Task: estimate the DFT-PBE result for La1 Nb1 O6 Pb2 (Pmm2, no. 25).
Answer: V/N 18.3 Å³/atom

Task: estimate the Stillinger-Weber (force field) result for Cd5S2SeTe2 (I-4m2) (-2.4% uniaxial strain along [001]).
Answer: V/N 28.6 Å³/atom

Task: estimate the DFT-r2SCAN result for KLaZr2Se6 (P4/mmm).
Answer: V/N 28.4 Å³/atom

Q: What does GFN1-xTB (tight binding) give for Nb1 Re1 S8 W2 (Pmm2, no. 25) (biaxial ε∥ = -0.8%, (010) plane) (remark: doubtful: it relaxed to a cell whose proportions differ from the given one's by over 8%)?
A: The V/N is 16.4 Å³/atom.

Q: What does DFT-PBE give for Al2 Ni1 Pt1 (Pmn21, no. 31) (biaxial ε∥ = +1%, (100) plane)?
A: The V/N is 14.2 Å³/atom.

Task: estimate the PBE+D3(BJ) result for Mo1 Se1 Te1 (P21/m, no. 11) (biaxial ε∥ = +0.8%, (001) plane).
Answer: V/N 22.4 Å³/atom

Task: estimate the GFN1-xTB (tight binding) result for Al2 As1 P1 (R3m, no. 160) (biaxial ε∥ = +1.5%, (0001) plane).
Answer: V/N 21.9 Å³/atom

Q: What does r2SCAN+rVV10 give for zirconium(IV) telluride (Pa-3, no. 205)?
A: The V/N is 30.2 Å³/atom.

Task: estimate the DFT-PBEsol result for Sb4 Si3 (P63/m, no. 176) (uniaxial strain ε = +3% along [1-100]).
Answer: V/N 31.8 Å³/atom

Task: estimate the DFT (LDA) result for Cs1 K1 Mg1 Te2 (P-4m2, no. 115).
Answer: V/N 39.8 Å³/atom

Q: What does rev-vdW-DF2 give for Hf1 S1 Se1 (P2/m, no. 10) (uniaxial strain ε = -1% along [001])?
A: The V/N is 23.5 Å³/atom.

As measured, Si3N4 (P63/m) at ambient pressure has a volume of 10.39 Å³/atom (150 K, diffraction).
Q: What does SevenNet-0+D3(BJ) (machine-learned potential) give for willemite-II trisilicon tetranitride (I-43d, no. 220) (P = 15 GPa)?
A: The V/N is 9.1 Å³/atom.

Q: What does DFT-r2SCAN give for Cu3Pt (Pm-3m)?
A: The V/N is 12.6 Å³/atom.

Task: estimate the DFT-r2SCAN result for Al1 Ti1 Zr2 (R-3m, no. 166).
Answer: V/N 20.0 Å³/atom

Experimentally, Mg (P63/mmc) at ambient pressure has a volume of 23.24 Å³/atom (diffraction).
Task: estimate the SCAN result for α-elemental magnesium (P = 2 GPa).
Answer: V/N 21.5 Å³/atom

Q: What does rSCAN give for Ag1 Li7 O4 (P-43m, no. 215)?
A: The V/N is 9.4 Å³/atom.

Q: What does DFT-PBE give for Mn2 Nb1 O6 Y1 (Cc, no. 9)?
A: The V/N is 13.8 Å³/atom.

In experiments on As2 K2 S6 Sn1 (P-3), the volume is 25.59 Å³/atom (293 K, diffraction).
Q: What does PET-OMat-S (machine-learned potential) give for As2 K2 S6 Sn1 (P-3, no. 147)?
A: The V/N is 26.8 Å³/atom.

Task: estimate the PET-OMAD-S (machine-learned potential) result for Ge3 N8 Si3 (R3, no. 146).
Answer: V/N 10.4 Å³/atom

Q: What does DFT (LDA) give for tin ditelluride (Fd-3m, no. 227) (biaxial ε∥ = -3%, (001) plane)?
A: The V/N is 29.1 Å³/atom.

Task: estimate the MACE-MPA-0+D3(BJ) (machine-learned potential) result for Hf2 N4 Si1 (I-42d, no. 122) (biaxial ε∥ = -2.4%, (001) plane).
Answer: V/N 11.7 Å³/atom

Q: What does DFT-PBE give for Fe1 Li2 Mn1 O4 (I-4m2, no. 119)?
A: The V/N is 9.0 Å³/atom.

Q: What does DFT-PBE give for Sc5Y2N7 (R-3m)?
A: The V/N is 12.4 Å³/atom.

Task: estimate the EAM (force field) result for Co1 Cu1 Ni1 (I4mm, no. 107).
Answer: V/N 11.3 Å³/atom